Computed values

Within r2SCAN+rVV10, Cs2Pt3Te4 (Fmmm) is found to have a density of 7.62 g cm⁻³ and an E_coh per atom of 4.05 eV per atom. ScHfC2 (R-3m) was studied in r²SCAN, where its volume per atom equals 12.6 Å^3/atom. vanadyl arsenate (P4/n) was studied in r2SCAN+rVV10, where its calculated bandgap equals 2.49 eV. Within HSE06, InTiNbN4 (Ima2) is found to have a calculated bandgap of 1.99 eV. TiZn7 (Fm-3m) was studied in r²SCAN, where its density equals 7.17 g cm⁻³, its energy above the convex hull of competing phases equals 65 meV/atom, its E_coh per atom equals 1.93 eV per atom and its DOS at the Fermi level equals 0.55 per eV per atom. Within r2SCAN, of the electrons alone, at long wavelengths, Li4UO5 (I4/m) is found to have a birefringence magnitude of 0.061 and a refractive index n of 2.000. CsMg2SbH2 (P-3m1) was studied in r2SCAN+rVV10, where its volume per atom equals 26.5 Å^3/atom. BaCuSeF (P4/nmm) was studied in HSE06, where its calculated bandgap equals 2.61 eV. Experimentally, it has a band gap of 3.0 eV (298 K, bulk sample, undoped). Within a fit to the RPA's screening (on r2SCAN's bands), K3Pb2Sn4H3 (P31m) is found to have a range-separation parameter of 1.06 Å⁻¹. Within HSE06, HgAsO3 (P-31m) is found to have a calculated bandgap of 2.59 eV. KHgAs (Cmcm) was studied in HSE06, where its calculated direct gap Eg^dir equals 1.49 eV. In the lab, KHgAs (P63/mmc) shows a band gap of 0.14 eV (single crystal, thermal activation fit of resistivity). LaI2 (I4/mmm) was studied in r²SCAN, where its lowest principal value of ρe-ph at room temperature from the r2SCAN functional equals 44.84 uOhm cm, its ρ_max/ρ_min over crystal directions in r2SCAN equals 24.33, its Ziman resistivity ρe-ph at T = 77 K (r²SCAN) equals 13.95 uOhm cm, its phonon-limited (1/ρ)(dρ/dT) at room temperature from r2SCAN equals 0.34 % per K, its Drude mean free time of electrons at room temperature from the r2SCAN functional equals 13.4 fs and its plasma energy ħω_p (r2SCAN) equals 2.35 eV. Within r2SCAN+rVV10, averaged at 300 K, cadmium thiogallate (CdGa2S4) is found to have an average effective mass of holes of 1.29 m₀. In experiments on it, the hole mass is 0.59 m_e (single crystal, 10 K, analysis of measured exciton spectra). Within HSE06, Mg2P2Se6 (P21/c) is found to have a calculated direct gap Eg^dir of 2.87 eV. Within r²SCAN, CaAuP (P63/mmc) is found to have a volume per atom of 20.8 Å^3/atom. Measurements on CaAuP (P63/mmc) find a volume of 20.47 Å³/atom (diffraction). Within r²SCAN, Sr3WO4F4 (P-43m) is found to have a formation energy per atom of -3.53 eV per atom.